{"compound": "LiVRh2", "space_group": "Fm-3m", "method": "r2SCAN meta-GGA", "calculated electronic band gap [eV]": 0.00}
{"compound": "IrSBr5", "space_group": "P-1", "method": "r²SCAN+rVV10", "crystal density [g/cc]": 5.12, "cohesive energy per atom [eV/atom]": 2.84}
{"compound": "orthorhombic neodymium manganite", "method": "r²SCAN+U", "enthalpy of formation [eV/atom]": -2.97}
{"compound": "NaAcTc2O6", "space_group": "Pmn21", "method": "r²SCAN+rVV10", "net magnetic moment μ [μB/atom]": 0.00}
{"compound": "Cs2NaAs7", "space_group": "P21", "method": "r²SCAN+rVV10", "enthalpy of formation [eV/atom]": -0.42}
{"compound": "KB3H3", "space_group": "Fm-3m", "method": "r2SCAN meta-GGA", "volume [Å³ per atom]": 12.1, "observed": "volume 12.33 Å³/atom (diffraction)"}
{"compound": "C3NI", "space_group": "P21/m", "method": "r²SCAN+D4", "enthalpy of formation [eV/atom]": 0.85}
{"compound": "Li5Ca2Zr3N7", "space_group": "R3m", "method": "DFT (PBEsol)", "volume [Å³ per atom]": 10.9}
{"compound": "VFeCoBe", "space_group": "P4/nmm", "method": "r2SCAN meta-GGA", "maximum magnetic moment on an individual atom [μ_B]": 0.24, "magnetic polarization J [T]": 0.01, "magnitude of the spin polarisation of the Fermi-level density of states [%]": 51}
{"compound": "Li2BaCdAs2", "space_group": "Pmc21", "method": "HSE06 hybrid DFT", "calculated electronic band gap [eV]": 1.06}
{"compound": "Ni4CuAl3", "space_group": "R-3m", "method": "DFT (PBE)", "shear modulus G [GPa]": 44, "Young's modulus E [GPa]": 122}
{"compound": "CaRhPdP2", "space_group": "I-4m2", "method": "r2SCAN meta-GGA", "volume [Å³ per atom]": 16.0}
{"compound": "Sr2MnReO6", "space_group": "P21/c", "method": "r²SCAN+U", "maximum magnetic moment on an individual atom [μ_B]": 4.14, "magnetic polarization J [T]": 0.36, "magnitude of the spin polarisation of the Fermi-level density of states [%]": 100, "E(lowest non-FM order) − E(FM) [meV per magnetic atom]": 50, "observed": "saturation moment per atom 0.28 μB (double perovskite, 4.2 K, at 5 T)"}
{"compound": "NaRh2P2", "space_group": "Pnma", "method": "r²SCAN+rVV10", "net magnetic moment μ [μB/atom]": 0.00}
{"compound": "IrOF", "space_group": "Pmn21", "method": "DD-r²SCANH with spin-orbit coupling", "DD-r2SCANH minimum direct gap minus fundamental gap [eV]": 0.25}
{"compound": "chromium thiochloride (CrSCl)", "space_group": "P-31m", "method": "r²SCAN+rVV10", "maximum magnetic moment on an individual atom [μ_B]": 2.64, "magnetic polarization J [T]": 0.00, "E(lowest non-FM order) − E(FM) [meV per magnetic atom]": -75.7}